NiAl5 [I4/mcm] / r2SCAN / atomic volume: 15.5 Å³ per atom
K$_2$NaRbAg$_2$Bi$_2$ [Pm, #6] / WC (remark: doubtful: it includes the strain energy of another functional's geometry) / energy relative to the composition-weighted average of K$_3$RbAg$_2$Bi$_2$ and Na$_3$RbAg$_2$Bi$_2$ in their Pm forms: 2.393 meV per atom
Ge$_2$IBr$_3$ [P$\bar{3}$m1, #164] / rVV10 / C$_{44}$: 7.44 GPa / ω$_{max}$(Γ) of the simulation cell: 178.0 cm-1 / energy relative to the composition-weighted average of GeI$_2$ and GeBr$_2$ in their P$\bar{3}$m1 forms: 5.446 meV per atom / ν$_{VRH}$: 0.286
Ti$_3$Pd [I4/mmm, #139] / r2SCAN / product of resistivity and electron mean free path along the c direction: 18.02 10⁻¹⁶ Ω m²
Ti$_2$NbAl$_5$ [Pmm2, #25] / r2SCAN / resistivity ρ at 300 K: 18.7 micro-ohm cm
SrZnInCdGa [C2, #5] / PBEsol / density of states N(E) averaged over approximately E$_F$ ± 0.4 eV: 0.415 states/eV per atom / ω$_{max}$(Γ) of the simulation cell: 197.7 cm-1 / energy relative to the composition-weighted average of SrZnInGa$_2$ and SrZnInCd$_2$ in their Imm2 forms: 28.94 meV per atom
Li$_3$Ag$_3$In$_2$Al$_4$Se$_{12}$ [I$\bar{4}$, #82] / HSE06 / ω$_{max}$(Γ) of the simulation cell: 384.6 cm-1 / energy relative to the composition-weighted average of Ag$_3$InAl$_2$Se$_6$ and Li$_3$InAl$_2$Se$_6$ in their I$\bar{4}$ forms: -2.474 meV per atom
Cs$_2$PdF$_3$Cl [Amm2, #38] / PBEsol+SOC / computed smallest direct gap: 1.762 eV
AlTaO$_4$ [F$\bar{4}$3m, #216] / PBEsol / softest optical mode frequency at q = 0 (negative if unstable): 48.89 cm-1
SrMgBiH [P4/nmm, #129] / HSE06 (remark: without LO-TO splitting) / highest phonon wavenumber at q = 0 (without LO–TO splitting): 780 cm-1
SrMoO$_4$ [R$\bar{3}$m, #166], using the SrUO$_4$ cell parameters / HSE06 / computed smallest direct gap: 1.627 eV
MgSnS$_2$ [P6$_3$mc, #186] / r2SCAN0 / computed smallest direct gap: 3.296 eV
Ir$_3$Ni$_2$ [C2/m, #12] / HISS / computed E$_g$: 0.00 eV
Y$_2$AgAuTe [P$\bar{6}$m2, #187], P = 6 GPa / WC / atomic volume: 23.9 Å³ per atom
Mg$_2$CdZnSe$_3$S [Amm2, #38] / OFR2 / m$_e$*: 0.17 m_0
ScPtCuIn [F-43m], on the lattice of ScPtPdIn / PBEsol (remark: without LO-TO splitting) / highest phonon wavenumber at q = 0 (without LO–TO splitting): 214 cm-1
HfMo$_4$ [R$\bar{3}$m, #166] / HSE06 / atomic volume: 16.3 Å³ per atom
RbAuC2 [P4/mmm] / PBEsol / atomic volume: 25.7 Å³ per atom
InBiSe2 [R3m] / optB88-vdW (remark: without LO-TO splitting) / highest phonon wavenumber at q = 0 (without LO–TO splitting): 143 cm-1
cubic BP, (110)-plane biaxial strain: -2% / TM / atomic volume: 11.1 Å³ per atom; vs observed: unstrained BP (F-43m): volume = 11.68 Å³/atom (diffraction)
MgCaAuAg [F$\bar{4}$3m, #216] / HSE06 / C$_{44}$: 11.53 GPa / ν$_{VRH}$: 0.391 / longitudinal wave speed c$_L$ in a polycrystal: 3.163 km s⁻¹ / transverse elastic wave velocity in the polycrystal: 1.337 km s⁻¹ / Θ$_D$ (elastic): 161.5 K
Rb₂InBiI₆ [No. 148], -3.6% biaxial strain in the (11-20) plane / PET-MAD-S 1.6 (machine-learned potential) / atomic volume: 45.7 Å³ per atom
LiTaOsGe [F-43m] / PBEsol / atomic volume: 14.1 Å³ per atom
MgHgS$_2$ [I$\bar{4}$2d, #122] / MS2 (remark: doubtful: it includes the strain energy of another functional's geometry) / E$_{form}$: -0.84 eV per atom